When the rutile germanium oxide (100) surface [P4<sub>2</sub>/mnm] (13.3 Å film) is calculated with PBE+D3(BJ), the theoretical bandgap energy is 2.00 eV. As measured, bulk GeO2 (rutile, P42/mnm) has a band gap of 4.6 eV (single crystal, spectroscopic ellipsometry).
When the point defect C<sub>N</sub> (site 3 of 4) in YSc<sub>2</sub>N<sub>3</sub> [C2/m] (1 in 12) is calculated with PBE+rVV10L (remark: doubtful: it includes the strain energy of another functional's geometry), the substitution energy is 3.81 eV.
When the point defect I<sub>Se</sub> (site 1 of 2) in ordered GaSe<sub>0.5</sub>S<sub>0.5</sub> [P3m1] (1 in 8) is calculated with LDA (remark: doubtful: the moment doesn't fit the electron count, so bands are partly filled on this k-mesh), the net magnetic moment of the simulation cell (spin only) is 0.587 μB and the largest atomic spin magnetic moment is 0.040 μB.
When Rh (metallic rhodium) is calculated with LAK, the average DOS within approximately ±0.4 eV of the Fermi level is 1.477 states/eV per atom.
When the W<sub>2</sub>Co<sub>2</sub>CSe (100) surface [Pmn2<sub>1</sub>] (5.7 Å film) is calculated with PBEsol, the γ<sub>surf</sub> is 1.71 J m⁻².
We ran r²SCAN on a (110) film of PtAgCuZn (about 9 Å thick (on the ordered crystal's own axes), with Pd for the outermost Ag) and found that its work function φ is 4.90 eV.
When GeSb2Se2Te2 [R3m] is calculated with PET-OMAD-S (machine-learned potential) (remark: doubtful: it includes the strain energy of another functional's geometry), the ΔE<sub>f</sub> is -0.03 eV atom⁻¹.
When the point defect Au<sub>Co</sub> (site 4 of 4) in ordered CoGe<sub>0.125</sub>Si<sub>0.875</sub> [R3] (1 in 16) is calculated with SevenNet-l3i5 (machine-learned potential), the substitution energy is 2.81 eV.